Formula	Symmetry	System	Theory	Remark	Result	experiment
orthorhombic MnBi	#63	-	SevenNet-l3i5 (machine-learned potential)	-	average volume per atom 23.3 Å3/atom	MnBi (P63/mmc): volume 24.50 Å³/atom (diffraction)
monoclinic Y₆ScGaN₈	#12	-	DFT-PBEsol	-	average volume per atom 13.3 Å3/atom	-
VSnS₂Se₂	-	atomically thin sheet, constrained to the TaSnS₂Se₂ lattice	WC	-	workfunction 5.88 eV	-
NaH6SeO6F	R3	-	DFT (LDA)	-	hole effective mass (harmonic mean over directions) 5.781 m₀	-
monoclinic HfZrO₄	#7	-	HSE06@PBE	-	calculated energy band gap 5.72 eV	-
4H-Ge	P63/mmc	+2.25% biaxial strain in the (10-10) plane, other dimensions held	Tersoff (force field)	without LO-TO splitting	highest optical phonon frequency at Γ 318 cm^-1	unstrained Ge (diamond cubic, Fd-3m): highest zone-centre phonon 300.5 cm⁻¹ (300 K, micro-Raman spectroscopy)
Ag2BiGaO4	P-3m1	-	DFT-r2SCAN	-	electron effective mass 0.39 m₀	-
monoclinic TiTaSi₄	#12	(001) plane strained biaxially by +0.5%	DFT-PBEsol	-	maximum distance from Ti to its first-shell neighbors 2.848 Å; (001) out-of-plane strain -0.384 %	-
trigonal Pt₂Pd₃Ge₂Sn₃	#156	at 2 GPa	DFT-r2SCAN	-	lattice parameter along the a axis 4.062 Å; unit-cell edge length c 13.81 Å; crystallographic density Dx 10.19 g/cm^3; average nearest-neighbour interatomic distance 2.599 Å; min. Pd–1NN distance 2.495 Å; maximum distance from Pd to its first-shell neighbors 2.882 Å	-
tetragonal SrCoNO₂	#123	[110] axis strained by +2.4%, remaining dimensions unchanged	DFT-PBEsol	doubtful	electron spin polarization in an energy window around EF -42.25 %; largest local spin magnetic moment μ_spin 0.426 μ_B	-
tetragonal Ba₄Zr₃SnO₁₂	#123	(001) plane strained biaxially by -2%	MACE-MPA-0 (machine-learned potential)	-	average volume per atom 14.8 Å3/atom	-
SbGa4PAs4	Cm	-	SevenNet-l3i5+D3(BJ) (machine-learned potential)	without LO-TO splitting	highest optical phonon frequency at Γ 355 cm^-1	-
hcp Hf	-	(10-10) plane strained biaxially by -0.75%	DFT-r2SCAN	-	average volume per atom 22.0 Å3/atom	unstrained Hf (P63/mmc): volume 22.35 Å³/atom (diffraction)
trigonal MgSnN₂	#156	(0001) plane strained biaxially by -2%	WC	-	energy difference ΔE with respect to the unstrained lattice 9.247 meV atom⁻¹; average in-plane stress (σxx + σyy)/2 (tensile > 0) -5.282 GPa	-
monoclinic Ge₄SSe₃	#6	uniaxially strained by +1% along [010]	GW (G0W0 from PBE)	doubtful: the step to a band edge, which was taken from another method's bands, may not hold here	calculated energy band gap 1.04 eV	GeS0.25Se0.75 (alloy, Pnma): band gap 1.27 eV (nanostructure, diffuse reflectance)
monoclinic CdMg₃Te₄	#8	-	DFT (LDA)	-	calculated smallest valence-to-conduction band gap at the same k-point 1.650 eV	CdMg3Te4 (alloy, F-43m): band gap 2.8 eV (film)
monoclinic Sn₂Ge₂SSe₃	#6	(001) plane strained biaxially by -1%	rev-vdW-DF2	-	calculated energy band gap 0.39 eV	-
SrAl2ZrO6	R32	-	DFT-PBEsol	-	enthalpy of formation -3.11 eV per atom	-
fluorite-type SiO2	Fm-3m	-	DFT-PBEsol	-	crystallographic density Dx 4.269 g/cm^3; average nearest-neighbour interatomic distance 1.965 Å; lattice parameter along the a axis 4.538 Å; min. NN distance for Si 1.965 Å	SiO2 (phase not stated): density 2.65 g/cm³ (crystalline)
rhombohedral GaAsP₂Te₆	#146	-	r²SCAN+rVV10	-	average volume per atom 30.3 Å3/atom	-
wurtzite GaAs	#186	-	SCAN	-	average volume per atom 22.7 Å3/atom	GaAs (F-43m): volume 22.59 Å³/atom (diffraction)
monoclinic Ga₆P₃As₂Sb	#8	-	GFN1-xTB (tight binding)	-	Voigt–Reuss–Hill shear modulus 32.55 GPa; E_VRH 83.17 GPa	-
trigonal MgCdZn₂S₄	#156	(0001) plane strained biaxially by -1.5%	CHGNet 0.3.0 (machine-learned potential)	-	average volume per atom 22.1 Å3/atom	-
tetragonal CeRu₂Si₂	#139	(001) plane strained biaxially by -1%	DFT-PBEsol	doubtful	average DOS within approximately ±0.2 eV of the Fermi level 1.142 states/eV per atom	-
GaAlSe3	R32	-	MACE-MPA-0+D3(BJ) (machine-learned potential)	-	enthalpy of formation -0.63 eV per atom	-
trigonal LaScO₃	#156	-	DFT-HSE06	-	calculated energy band gap 5.10 eV	LaScO3 (Pnma): band gap 6.0 eV (onset of optical conductivity)
trigonal In₂AlSbAs₂	#156	(0001) plane strained biaxially by -1.6%	PET-OMat-S+D3(BJ) (machine-learned potential)	-	energy difference ΔE with respect to the unstrained lattice 4.505 meV atom⁻¹; average in-plane stress (σxx + σyy)/2 (tensile > 0) -1.603 GPa	-
orthorhombic CrGe₂Se₃	#71	-	DFT-HSE06	-	calculated energy band gap 0.00 eV	-
InAlN2	Cm	+2.4% biaxial strain in the (100) plane	DFT-r2SCAN	-	energy difference ΔE with respect to the unstrained lattice 14.92 meV atom⁻¹; average in-plane stress (σxx + σyy)/2 (tensile > 0) 7.624 GPa	-
rhombohedral LuSc₃Ga₂Al₂O₁₂	#146	-	DFT-PBE	-	frequency of the lowest Γ-point optical mode (negative values denote imaginary frequencies) 115.0 cm^-1	-
CoSO4	Cmcm	at 3 GPa	DFT-r2SCAN	-	frequency of the lowest Γ-point optical mode (negative values denote imaginary frequencies) 51.25 cm^-1	-
α-NaS	P-62m	-	PET-OMat-S (machine-learned potential)	-	enthalpy of formation -0.84 eV per atom	formation enthalpy -94.9 kcal/mol for Na2S2, or -1.03 eV/atom (298 K)